| Crystal | Space group | System | experiment | Theory | Remark | Result |
|---|---|---|---|---|---|---|
| Cr3Si-type Nb3Si | - | - | Nb3Si (Pm-3m): volume = 18.79 Å³/atom (diffraction) | PET-OMat-S (machine-learned potential) | - | volume 16.8 Å3/atom |
| orthorhombic AlNS2Zn2 | Cmc21 | - | - | evGW0@PBEsol | - | calculated minimum direct band gap 3.813 eV |
| rhombohedral Ge6SiSn7 | R3m | - | - | DFT-PBEsol | - | E_form 0.06 eV per atom |
| orthorhombic Sc2Te3 (scandium(III) telluride) | Fddd | +1% biaxial strain in the (100) plane | - | MACE-MPA-0 (machine-learned potential) | - | strain energy 1.287 meV/atom; half-trace of the in-plane stress tensor (compression negative) 0.659 GPa |
| orthorhombic Pd3Rh | Cmmm | - | - | PBEsol+SOC | - | electronic density of states near the Fermi level (within about 0.2 eV) 1.843 states/eV per atom |
| tetragonal Al4Co5Ta | P4/mmm | - | - | rMGGAC | - | electronic density of states near the Fermi level (within about 0.2 eV) 0.322 states/eV per atom |
| MoPdS4 | P21/c | - | - | DFT-PBEsol | - | volume 16.1 Å3/atom |
| rhombohedral FLuS | R-3m | +1.12% shear strain between [0001] and [11-20] | - | DFT-r2SCAN | - | harmonic mean of the directional hole effective masses 0.551 m_0; strain energy 0.220 meV/atom; σ_shear 0.342 GPa |
| LaCoSiP | P4/nmm | on the lattice of LaIrSiP | - | DFT-HSE06 | - | calculated E_g 0.00 eV |
| monoclinic C18H10Cl2N2O4 | P21/c | at 3 GPa | C18H10Cl2N2O4 (P21/c) at ambient pressure: volume = 10.73 Å³/atom (305 K, diffraction) | SCAN+rVV10 | - | volume 8.7 Å3/atom |
| hexagonal CuSc6SeTe | P-62m | - | - | DFT-r2SCAN | - | density 4.764 g/cm³; average distance from each atom to its closest neighbor 2.808 Å; lattice constant a 7.636 Å; unit-cell parameter c 7.452 Å |
| Cu5Al2 | I4/mmm | at 2.5 GPa | - | DFT-HSE06 | - | electronic density of states near the Fermi level (within about 0.2 eV) 0.207 states/eV per atom |
| BaMg2P2O8 | P-3 | -3% biaxial strain in the (0001) plane, other dimensions held | - | DFT-PBEsol | - | calculated minimum direct band gap 5.113 eV |
| hexagonal GaGdRh | P-62m | - | - | BEEF-vdW | - | electronic density of states near the Fermi level (within about 0.2 eV) 0.693 states/eV per atom; DOS spin polarization near E_F -3.46 %; largest local magnetic moment (spin contribution) 6.772 Bohr magnetons |
| orthorhombic Ge2TiV | Pmm2 | - | - | DFT-r2SCAN | - | calculated E_g 0.00 eV |
| Zr4GaB | P4/mcc | at 5 GPa | - | DFT-r2SCAN | - | lattice constant a 6.318 Å; unit-cell parameter c 5.335 Å; density 6.946 g/cm³; average distance from each atom to its closest neighbor 2.617 Å; minimum first-shell coordination distance d_min of Ga 2.668 Å; maximum first-shell Ga–neighbour separation r_max 2.842 Å |
| cubic NaUO3 (sodium uranate(V)) | Pm-3m | - | - | LDA+U | - | net magnetic moment μ 0.20 μ_B/atom |
| PuSb | Fm-3m | +2.25% biaxial strain in the (001) plane | unstrained PuSb (Fm-3m): saturation moment per atom = 0.34 μB (single crystal, 5 K, SQUID magnetization) | DFT-PBEsol | - | net magnetic moment μ 2.51 μ_B/atom |
| AuVS2 | R-3m | at 20 GPa | - | DFT-PBEsol | - | calculated E_g 0.00 eV |
| LiFeI4 | P2/m | - | - | PBEsol+SOC | - | net magnetic moment μ 0.75 μ_B/atom |
| rhombohedral Al2Cu3 | R-3m | - | Al2Cu3 (δ): band gap = 0 eV (metallic, no gap) | HSEsol | - | calculated E_g 0.00 eV |
| monoclinic AlPd6Y2 | C2/m | - | - | SG4 | - | electronic density of states near the Fermi level (within about 0.2 eV) 0.351 states/eV per atom |
| monoclinic Hf2O8Pb2Zr | C2/m | at 15 GPa | - | DFT-r2SCAN | - | lattice constant a 11.39 Å; lattice parameter b 6.271 Å; unit-cell parameter c 5.431 Å; density 9.063 g/cm³; average distance from each atom to its closest neighbor 2.080 Å; minimum first-shell coordination distance d_min of O 2.004 Å |
| monoclinic AuBr2ClK2Rb2 | P2/m | +2.4% biaxial strain in the (001) plane | - | BEEF-vdW | - | volume 42.1 Å3/atom |
| mu-Co7Nb6 | - | - | - | DFT-PBEsol | - | volume 13.2 Å3/atom |
| tetragonal InLu2NSc | P4/mmm | - | - | DFT-PBEsol | - | lowest optical phonon frequency at Γ (imaginary shown as negative) 109.0 cm^-1 |
| monoclinic BiIn4Sb3Sn4 | Pm | - | - | DFT-r2SCAN | - | electronic density of states near the Fermi level (within about 0.4 eV) 0.386 states/eV per atom; total energy with respect to the P3m1-ordered phase 0.199 meV/atom |
| CaSbO3 | C2/m | - | - | DFT-HSE06 | - | E_form -2.04 eV per atom |
| rhombohedral Se6Sn5 | R-3m | - | - | r²SCAN+rVV10 | - | volume 26.6 Å3/atom |
| trigonal Ca2F2O | P-3m1 | - | - | DFT (LDA) | - | bulk modulus B 107 GPa |
| rhombohedral Cs3H3MoO3 | R3 | on the lattice of Cs3MoO3F3 | - | AM05 | doubtful | harmonic mean of the directional hole effective masses 8.997 m_0 |
| orthorhombic AgAlCuPt | Pmmm | -1.6% biaxial strain in the (001) plane | - | WC | - | electronic density of states near the Fermi level (within about 0.2 eV) 0.357 states/eV per atom; ⟨v_F⟩ 7.350 10⁵ m/s |